Computed values

Formula; Symmetry; Case; measured; Method; Remark; Result
Sn2SSe3; #156; -; -; LDA; -; formation energy -0.38 eV/atom
Pd2Te2SeS; #156; P3m1-ordered, unlike-pair fraction 12%; -; PBE+D3(BJ); -; average volume per atom 20.6 A^3/atom
Li3ScGa2S6; -; two-dimensional structure, using the Li3AlGa2S6 cell parameters; -; HSE06; -; ionisation energy 7.80 eV
LiHgP; #216; (111) in-plane biaxial strain of +3%; -; PBE; -; "unit-cell parameter a 6.251 angstrom; D_calc 6.495 g/cm^3; average nearest-neighbor distance ⟨dNN⟩ 2.648 angstrom; shortest center-to-vertex distance in the Hg coordination polyhedron 2.656 angstrom; maximum distance from Hg to its first-shell neighbors 2.724 angstrom; lattice strain Δd/d0 of the (111) planes -1.634 %"
InGa4P3As2; #160; -; -; PBEsol; -; direction-averaged hole mass mh (harmonic mean) 0.142 mₑ
FeB-type TiSi; Pnma; -; formation enthalpy -0.752 eV/atom (direct reaction calorimetry); PBE; -; formation energy -0.77 eV/atom
TiSe2; P42/nmc; -; TiSe2 (P-3m1): volume 21.60 Å³/atom (diffraction); GFN1-xTB (tight binding); doubtful; average volume per atom 19.5 A^3/atom
Pb3ZrSn2O9; Amm2; -; -; PBE; -; theoretical minimum direct band gap 2.040 eV
beta-GaS; P63/mmc; +1.5% biaxial strain in the (0001) plane; -; PET-MAD-S 1.6+D3(BJ) (machine-learned potential); -; "E_strain 4.379 meV per atom; average in-plane stress (tensile positive) 2.118 GPa"
Sn2GeSi3N8; #6; -; -; PBEsol; -; "unit-cell parameter a 7.922 angstrom; lattice parameter b 3.099 angstrom; c 7.980 angstrom; D_calc 4.826 g/cm^3; average nearest-neighbor distance ⟨dNN⟩ 1.801 angstrom; β angle of the conventional unit cell 117.2 °"
MoZrTiS6; -; two-dimensional structure; -; r2SCAN; -; "mean density of states in a window of roughly ±0.2 eV centred on EF 0.307 states/eV per atom; spin polarisation of the electronic states near the Fermi level 97.57 %; max. atomic spin moment ms 1.561 μ_B"
HfPtSi; #216; under uniaxial strain of +3% in the [001] direction; -; PET-OMAD-S+D3(BJ) (machine-learned potential); -; "E_strain 6.967 meV per atom; stress along the uniaxial loading direction (positive for tension) 4.122 GPa"